First-principles data

CuMnO2 (space group C2/m)
functional: r2SCAN+D4
computed band gap: 0.91 eV

B1 lithium chloride
functional: r2SCANh
computed band gap: 8.01 eV
experiment: band gap 9.4 eV (rock salt, mostly low-temperature values)

alamosite (lead(II) metasilicate)
functional: revTPSS
computed band gap: 3.21 eV

B4 zinc monoxide
functional: r2SCAN+D3
computed band gap: 1.25 eV
experiment: band gap 3.44 eV

Ag5IO6 (pentasilver orthoperiodate) (space group No. 167)
functional: HSE06+D3
computed band gap: 1.15 eV
experiment: band gap 1.4 eV (optical)

CuSO4 (copper sulphate) (space group No. 62)
functional: revPBE+D3
computed band gap: 0.47 eV

2H-tungsten(IV) selenide (space group No. 194)
functional: DFT (r2SCAN)
computed band gap: 1.32 eV
experiment: band gap 1.2 eV (indirect)

zinc-blende InP (space group F-43m)
functional: PBE+D3
computed band gap: 0.63 eV
experiment: band gap 1.35 eV (300 K)

Nb3Br8 (triniobium octabromide) (space group No. 166)
functional: rVV10
computed band gap: 0.00 eV
experiment: optical gap 0.37 eV (layer-dimerized low-temperature phase, single crystal, FTIR transmission spectroscopy)

K2Ca(CO3)2 (space group No. 166)
functional: r2SCANh
computed band gap: 6.05 eV

PbO-type ferrous selenide
functional: B3LYP
computed band gap: 2.04 eV

zircon-type holmium(III) phosphate
functional: optB86b-vdW
remark: 4f levels left out
computed band gap: 6.06 eV